Q: What does r²SCAN+rVV10+SOC give for CoGa<sub>5</sub>U in P4/mmm, no. 123?
A: The calculated band gap is 0.00 eV.
In the lab, CoGa5U (P4/mmm) shows a band gap of 0 eV (a metal, no gap).

Task: estimate the PBEsol result for Al<sub>2</sub>GaP<sub>3</sub> in Cc, no. 9 (+2% uniaxial strain along [100]).
Answer: calculated minimum direct energy gap 1.836 eV

Q: What does r2SCAN give for anti-rutile dititanium nitride?
A: The volume is 12.3 Å³ per atom.
Measurements on it find a volume of 12.37 Å³/atom (diffraction).

Q: What does HSE06 give for MgMnO<sub>6</sub>PbZn in R3, no. 146?
A: The maximum local spin moment is 2.990 μB.

Q: What does MACE-MPA-0 (machine-learned potential) give for NbO<sub>2</sub> (niobium dioxide) in Pbca, no. 61?
A: The volume is 11.3 Å³ per atom.
Experiment gives NbO2 (I41/a) a volume of 11.59 Å³/atom (diffraction).

Q: What does SCAN give for Cu8SF6 in R-3 (remark: doubtful: it includes the strain energy of another functional's geometry)?
A: The ΔE<sub>f</sub> is -0.98 eV per atom.

Task: estimate the rSCAN result for NbIrCuAl in P-43m (remark: doubtful: it includes the strain energy of another functional's geometry).
Answer: ΔE<sub>f</sub> -0.43 eV per atom

Task: estimate the PBEsol result for Br<sub>6</sub>KOs in R-3m, no. 166 (at 1 GPa).
Answer: maximum local spin moment 1.735 μB

Q: What does HSEsol give for Ag<sub>2</sub>CuNTe<sub>4</sub> in I-42m, no. 121?
A: The calculated band gap is 0.00 eV.

Q: What does PBEsol give for LaPtSbO6 in P312 (-0.8% biaxial strain in the (10-10) plane)?
A: The E(ε) − E(0) is 1.066 meV atom⁻¹ and the mean in-plane stress (negative in compression) is -1.513 GPa.

Task: estimate the HSE06 result for C<sub>8</sub>Hf<sub>2</sub>Mo<sub>3</sub>Ta<sub>3</sub> in P2/m, no. 10 (remark: doubtful: it includes the strain energy of another functional's geometry).
Answer: ΔE<sub>f</sub> -0.52 eV per atom

Q: What does PBEsol give for F<sub>6</sub>InNaSn in P312, no. 149?
A: The lowest q = 0 optical phonon frequency ν<sub>opt</sub> (minus sign if imaginary) is 49.25 cm-1.

Q: What does PBEsol give for Au<sub>5</sub>La in F-43m, no. 216?
A: The ΔE<sub>f</sub> is -0.50 eV per atom.

Q: What does HSE06+D3(BJ) give for C<sub>14</sub>H<sub>10</sub>P<sub>2</sub> in P2<sub>1</sub>/c, no. 14 (remark: doubtful: it includes the strain energy of another functional's geometry)?
A: The ΔE<sub>f</sub> is 0.07 eV per atom.

Q: What does r2SCAN give for Rb<sub>2</sub>Se<sub>5</sub>Si<sub>2</sub> in C2/c, no. 15 (-3.6% biaxial strain in the (001) plane)?
A: The maximum first-shell bond length around silicon is 2.320 Å and the strain perpendicular to the (001) plane is 2.446 %.

Task: estimate the r2SCAN result for Ag<sub>7</sub>Pb in Fm-3m, no. 225.
Answer: ΔE<sub>f</sub> 0.06 eV per atom